Simulation summary

crystal & space group & system & functional & remark & result & experimental value \\
\hline
NiPdFe & C2/m & - & MACE-MPA-0 (machine-learned potential) & - & frequency of the lowest Γ-point optical mode (negative values denote imaginary frequencies) 131.6 1/cm & - \\
Mn$_{4}$Se$_{3}$S & P-43m & on the lattice of Mg4Se3S & HSE & doubtful & calculated bandgap energy 1.71 eV & - \\
GaScYN$_{3}$ & Imm2 & - & WC & doubtful: it includes the strain energy of another functional's geometry & ΔH$_{f}$ -1.48 eV/atom & - \\
α-molybdenum monoboride & - & at 10 GPa & PET-OMat-S (machine-learned potential) & - & volume per atom 10.1 A^3/atom & MoB (I41/amd) at ambient pressure: volume = 10.23 Å³/atom (diffraction) \\
SnZrTi2O8 & P422 & - & GGA-PBEsol & - & ΔH$_{f}$ -2.82 eV/atom & - \\
AlMo$_{4}$GeC$_{2}$ & P-6m2 & - & HSE & - & frequency of the lowest Γ-point optical mode (negative values denote imaginary frequencies) 76.69 1/cm & - \\
W5Mo4Fe & P4/mmm & - & AM05 & - & density of electronic states g(E) within roughly 0.2 eV on either side of the Fermi level 0.604 states/eV per atom; spin polarization near the Fermi level 0.03 %; largest atomic spin magnetic moment 1.902 μB & - \\
Ta$_{3}$N$_{5}$ (tritantalum pentanitride) & Cmcm & +3% uniaxial strain along [001] & HSE12s & - & calculated direct gap E$_{g}$,dir 2.522 eV & - \\
alpha-cristobalite silicon(IV) oxide & - & - & HSE & - & volume per atom 15.2 A^3/atom & volume = 14.11 Å³/atom (10 K, diffraction) \\
Bi$_{3}$Au$_{12}$Sb & Fmm2 & - & GGA-PBEsol & - & density of electronic states g(E) within roughly 0.4 eV on either side of the Fermi level 0.365 states/eV per atom & - \\
Cu$_{2}$K$_{4}$AsSb & Amm2 & -3% uniaxial strain along [100], other dimensions held & revTPSS & - & electron band mass 0.38 m_0 & - \\
Bi$_{2}$NiRuZr$_{2}$ & I-42d & - & GGA-PBEsol & - & volume per atom 20.7 A^3/atom & - \\
Al$_{3}$AuIn$_{3}$Ge$_{2}$ & P-62m & +1.2% biaxial strain in the (10-10) plane & GGA-PBEsol & - & density of electronic states g(E) within roughly 0.2 eV on either side of the Fermi level 0.378 states/eV per atom; average in-plane stress (tensile positive) 1.389 GPa & - \\
AuPdSb$_{2}$ & P-3m1 & at 2 GPa & r²SCAN+rVV10 & - & density of electronic states g(E) within roughly 0.2 eV on either side of the Fermi level 0.387 states/eV per atom; average Fermi velocity 8.078 10⁵ m/s & - \\
ZnMgO$_{2}$ & P3m1 & - & r²SCAN & - & volume per atom 11.8 A^3/atom & - \\
Pd$_{5}$Ru & C2/m & +0.8% uniaxial strain along [100] & SOGGA & - & density of electronic states g(E) within roughly 0.2 eV on either side of the Fermi level 1.588 states/eV per atom; energy relative to the unstrained structure 0.673 meV/atom; longitudinal stress in uniaxial tension (+) or compression (−) 1.918 GPa & - \\
Co$_{5}$Y$_{2}$As$_{2}$ & P4/mmm & on the lattice of Y2Co5P2 & LDA & - & density of electronic states g(E) within roughly 0.2 eV on either side of the Fermi level 0.761 states/eV per atom; largest atomic spin magnetic moment 0.000 μB & - \\
Al$_{2}$CrTa$_{3}$C$_{2}$ & P3m1 & - & GGA-PBEsol & - & frequency of the lowest Γ-point optical mode (negative values denote imaginary frequencies) 69.62 1/cm & - \\
TaZrScO$_{6}$ & P4$_{2}$nm & +0.75% shear strain between [001] and [110] & mBEEF & - & calculated bandgap energy 3.78 eV & - \\
1T-niobium(IV) selenide & - & +1.2% uniaxial strain along [1-100] & r²SCAN+D3(BJ) & - & unit-cell parameter a 3.511 Å; c 6.225 Å; density ρ 6.314 g/cm^3; mean nearest-neighbor separation 2.600 Å; shortest Nb–X distance (X in the first shell) 2.600 Å; maximum first-shell Nb–neighbour separation r$_{max}$ 2.605 Å & unstrained NbSe2 (2H, P63/mmc): density = 6.3 g/cm³; unstrained NbSe2 (CdI2 type, P-3m1): a = 3.53, c = 6.29 Å (listed with 1050 C) \\
VAlMg$_{2}$O$_{6}$ & R3 & - & HSE & - & calculated direct gap E$_{g}$,dir 3.603 eV; hole effective mass (harmonic mean over directions) 1.355 m_0 & - \\
C$_{34}$H$_{24}$Te$_{2}$ & C2/c & - & r²SCAN+D4 & - & electron band mass 1.37 m_0 & - \\
Ge$_{6}$Se$_{5}$Te & C2/m & +3% uniaxial strain along [100], other dimensions held & GGA-PBEsol & - & energy relative to the unstrained structure 6.066 meV/atom; longitudinal stress in uniaxial tension (+) or compression (−) 3.057 GPa & - \\
Ru$_{4}$Ag$_{3}$ & R-3m & -2% biaxial strain in the (0001) plane & r²SCAN & - & volume per atom 14.8 A^3/atom & - \\